Computed values

With DFT-PBE, we obtain for Sr2TiSnO6 (strontium titanium tin oxide) (space group P4/mmm, tetragonal) (at the lattice parameters of Ba2TiSnO6) a calculated band gap of 1.83 eV.

With SevenNet-l3i5 (machine-learned potential), we obtain for TlBiOSe (space group P4/mmm) a shear modulus (Hill average) of 19.91 GPa, a Young's modulus (Hill average) of 54.60 GPa, an elastic constant C11 of 92.96 GPa, an elastic constant C12 of 78.19 GPa, an elastic constant C13 of 40.34 GPa and an elastic constant C33 of 131.1 GPa.

Calculations on a sheet of PtS2 with DFT-PBEsol yield a mean distance to the nearest neighbour of 2.378 Å, a height between the outermost atoms of 2.441 Å, a lattice constant a of 3.535 Å and a mean distance from the Pt site to its 6 nearest neighbours of 2.378 Å.

Calculations on manganese disulphide (MnS2) (space group Pnnm, orthorhombic) (+1.5% biaxial strain parallel to (001)) with SevenNet-l3i5 (machine-learned potential) yield an energy relative to the unstrained cell of 3.581 meV/atom and a mean in-plane stress, positive in tension of 2.517 GPa.

With r²SCAN+rVV10, we obtain for Sr2ZrRuO6 (strontium zirconium ruthenium oxide) (space group P4/mmm, tetragonal) (remark: not the ground state) a density of states within about 0.2 eV of the Fermi level of 0.202 states/eV per atom, a spin polarisation near the Fermi level of -87.05 % and a largest spin moment on one atom of 1.563 μB.

Calculations on β-disodium disulfide with revPBE yield a calculated smallest direct gap of 1.328 eV.

Calculations on BaCaMn2Bi4 intermetallic (space group P4mm, tetragonal) with DFT-PBE (remark: not the ground state) yield a net magnetic moment of 0.99 μB/atom.

With r²SCAN+D3(BJ), we obtain for Al2Ge4O11 (space group P-1, triclinic) a mean electron effective mass of 0.44 m_e.

Calculations on SnMg2SiO6 (space group R3, rhombohedral) (+3% biaxial strain in (0001), no Poisson relaxation) with DFT-PBE yield a mean electron effective mass of 0.33 m_e.

With DFT-PBE, we obtain for lithium orthoarsenate (Li3AsO4) (space group Pmn21, orthorhombic) (+1.5% biaxial strain parallel to (001)) a lattice constant a of 6.431 Å, a lattice constant b of 5.528 Å, a lattice constant c of 4.985 Å, a density of 2.994 g/cm³, a mean distance to the nearest neighbour of 1.823 Å and a shortest distance from Li to its first shell of neighbours of 1.969 Å. In experiments on Li3AsO4 (Pmn21), a = 6.276 Å (powder X-ray diffraction, on the paper's own axes). In experiments on unstrained Li3AsO4 (orthorhombic, Pmn21), the density is 3.07 g/cm³ (288 K).

Calculations on zirconium monosulfide (ZrS) (space group P4/nmm, tetragonal) (-1% biaxial strain parallel to (100)) with DFT-PBE yield a density of states within about 0.2 eV of the Fermi level of 0.615 states/eV per atom, a mean Fermi velocity of 5.325 10⁵ m/s, an energy relative to the unstrained cell of 1.692 meV/atom and a mean in-plane stress, positive in tension of -1.373 GPa.

With HSE06@PBE, we obtain for elemental selenium (Se) (space group P3121, trigonal) (under +2.4% shear between [0001] and [11-20]) a calculated smallest direct gap of 1.014 eV. As measured, unstrained Se (P3221) has a smallest direct gap of 1.95 eV (at an unstated temperature).

Calculations on Au3Ag2Sn intermetallic (space group C2/m, monoclinic) (-0.5% biaxial strain parallel to (001)) with DFT-r2SCAN yield a volume of 18.4 Å³/atom.

Calculations on Ge2VSbTe5 (space group P3m1, trigonal) (-1.6% biaxial strain parallel to (0001)) with DFT-HSE06 yield a largest spin moment on one atom of 2.472 μB.

With MACE-MPA-0 (machine-learned potential), we obtain for Mg3ZnO4 (magnesium zinc oxide) (space group C2/m, monoclinic) a volume of 9.8 Å³/atom.

With DFT-PBE, we obtain for alpha-anhydrous magnesium sulfate (under +3.6% shear between [010] and [100]) a mean electron effective mass of 0.50 m_e.

With MACE-MPA-0 (machine-learned potential), we obtain for zinc-blende gallium monoarsenide (space group F-43m, cubic) (-1.5% biaxial strain parallel to (001)) a volume of 23.3 Å³/atom. In the lab, unstrained GaAs (F-43m) shows a volume of 22.59 Å³/atom (diffraction).

With DFT-PBEsol, we obtain for HfZr2CrF12 (hafnium zirconium chromium fluoride) (space group R-3m, rhombohedral) (at the lattice parameters of HfZr2MoF12) a density of states within about 0.4 eV of the Fermi level of 0.549 states/eV per atom, a spin polarisation near the Fermi level of -2.37 % and a largest spin moment on one atom of 3.906 μB.

Calculations on Cs2RbTaS8 (cesium rubidium tantalum sulfide) (space group I-42m, tetragonal) with DFT (LDA) yield a mean electron effective mass of 0.71 m_e.

Calculations on CaTiCo10 intermetallic (space group P6/mmm, hexagonal) with PET-OMat-S (machine-learned potential) yield a shear modulus (Hill average) of 30.64 GPa, a Young's modulus (Hill average) of 85.62 GPa, an elastic constant C11 of 163.6 GPa, an elastic constant C12 of 140.7 GPa, an elastic constant C13 of 95.01 GPa and an elastic constant C33 of 271.3 GPa.

With r²SCAN+D3(BJ)-ATM, we obtain for MgZnO2 (magnesium zinc oxide) (space group P-3m1, trigonal) (uniaxial [11-20] strain of +2.4%) a volume of 9.5 Å³/atom.

Calculations on zinc-blende cadmium monoxide with DFT-PBEsol yield a volume of 16.3 Å³/atom. Experiment gives CdO (Fm-3m) a volume of 12.94 Å³/atom (diffraction).

Calculations on MnFe2CoNi8 (space group C2/m) (-1% uniaxial strain along [100]) with DFT-PBE yield a lattice constant a of 8.633 Å, a lattice constant b of 5.020 Å, a lattice constant c of 6.162 Å, a density of 8.645 g/cm³, a mean distance to the nearest neighbour of 2.485 Å and a shortest distance from Mn to its first shell of neighbours of 2.497 Å.

With revTPSS, we obtain for IrPt (space group R-3m) a volume of 14.5 Å³/atom.

Calculations on α-manganese monotelluride (space group P63/mmc, hexagonal) with DFT-PBE (remark: doubtful) yield a density of states within about 0.2 eV of the Fermi level of 0.166 states/eV per atom.

With rev-vdW-DF2, we obtain for Ge2SSe (space group Pmn21, orthorhombic) (under uniaxial strain of -1.5% in the [100] direction, other dimensions fixed) a mean distance to the nearest neighbour of 2.506 Å, a shortest distance from S to its first shell of neighbours of 2.444 Å and a longest distance from S to its first shell of neighbours of 2.482 Å.

Calculations on hafnium titanate (HfTiO4) (space group I-4m2, tetragonal) (under +1.5% shear between [110] and [001]) with MACE-MPA-0+D3(BJ) (machine-learned potential) (remark: doubtful: the cells may differ in a second way, such as a distortion that only some of them made, so their differences needn't come from the stated change) yield an energy relative to the unstrained cell of -0.273 meV/atom and a shear stress of 1.149 GPa.

With MACE-MPA-0 (machine-learned potential), we obtain for LaMn2Co3 intermetallic (space group P6/mmm, hexagonal) a volume of 15.2 Å³/atom.

With MACE-MPA-0 (machine-learned potential), we obtain for Ag3Cu3Sn2 intermetallic (space group P-6m2, hexagonal) (uniaxial [1-100] strain of +1.2%) an energy relative to the unstrained cell of 0.361 meV/atom and a uniaxial stress, positive in tension of 0.552 GPa.

With PET-OMat-S (machine-learned potential), we obtain for Mg6CdFeO8 (space group P4/mmm) (+1% biaxial strain in the (001) plane, other dimensions held) an energy relative to the unstrained cell of 2.060 meV/atom and a mean in-plane stress, positive in tension of 3.087 GPa.

With DFT-PBE, we obtain for W2Ag (space group Fmmm) (+0.75% uniaxial strain along [100]) a longest distance from W to its first shell of neighbours of 3.266 Å and a mean transverse strain of -0.330 %.

With DFT-PBEsol, we obtain for Hf3Zr3Ti2O16 (hafnium zirconium titanium oxide) (space group C2, monoclinic) a hole mass (harmonic mean over directions) of 3.284 m_e.